With LDA, we obtain for a Li atom occupying a Cu lattice site (Li<sub>Cu</sub>) in PtCu<sub>3</sub> (space group Pm-3m) (1 in 24) a density of states within about 0.4 eV of the Fermi energy of 0.474 states/eV per atom.

With PBEsol, we obtain for the (100) surface plane of LaPdAuGe<sub>2</sub> (space group P4/nmm) (8.8 Å film) a surface formation energy of 1.21 J m⁻².

With r²SCAN, we obtain for neutral Cu on the Ni site (Cu<sub>Ni</sub>) in NiAu<sub>4</sub>Cu<sub>3</sub> (space group Pmmm) (32-atom cell) an average outward breathing displacement of the defect's nearest neighbours of 0.011 angstrom and a max. displacement of host atoms of 0.020 angstrom.

With HSE06, we obtain for a Li atom occupying a Mg lattice site (Li<sub>Mg</sub>) (site 2 of 2) in Mg<sub>2</sub>Cd<sub>4</sub>SeTe<sub>5</sub> (space group Pmm2) (1 in 4) (remark: doubtful: it includes the strain energy of another functional's geometry) a substitutional energy of 1.48 eV.

Calculations on Hf substituting for Zn in chalcopyrite ZnSiAs2 (space group I-42d) (10% Hf) with HSE06 yield a calculated largest spacing between adjacent energy levels near the Fermi level of 0.963 eV, a calculated highest occupied to lowest unoccupied eigenvalue gap of 0.475 eV, a total spin moment per cell of 2 μB and a largest atomic spin magnetic moment of 0.845 μB. When undoped ZnSiAs2 (I-42d) is measured, the band gap is 1.7 eV.

With r²SCAN, we obtain for the (001) surface plane of RbSbO<sub>2</sub> (space group C2/c) (7.0 Å film) a surface formation energy of 0.31 J m⁻².

With r2SCAN+SOC, we obtain for the (110) surface plane of TiTa<sub>2</sub>Nb<sub>2</sub> (space group C2/m) (13.0 Å film) a WF of 3.99 eV.

Calculations on a neutral S vacancy (V<sub>S</sub>) (next to 2 Al, 1 Cd and 1 Cu) in CuCdAlS<sub>3</sub> (space group Cm) (36-atom cell) with HSE06 yield a calculated largest spacing between adjacent energy levels near the Fermi level of 1.465 eV and a calculated highest occupied to lowest unoccupied eigenvalue gap of 1.465 eV.

With BEEF-vdW, we obtain for a neutral Rh vacancy in V6RhCo (space group Pm-3) (32-atom cell) a density of states within about 0.4 eV of the Fermi energy of 1.190 states/eV per atom.

Calculations on the (110) surface plane of Hf<sub>5</sub>CoZn<sub>4</sub> (space group P4/mmm) (6.8 Å film) with PBEsol yield a surface formation energy of 1.93 J m⁻².

Calculations on the (010) surface plane of MoPd<sub>2</sub>Si<sub>3</sub> (space group Pmc2<sub>1</sub>) (18.3 Å film) with r²SCAN yield a density of states within about 0.2 eV of the Fermi energy of 0.354 states/eV per atom.

Calculations on the (100) surface of LaRuPdSi2 (space group I-4m2) (6.2 Å film) with r2SCAN+SOC (remark: doubtful: it includes the strain energy of another functional's geometry) yield a surface formation energy of 1.70 J m⁻².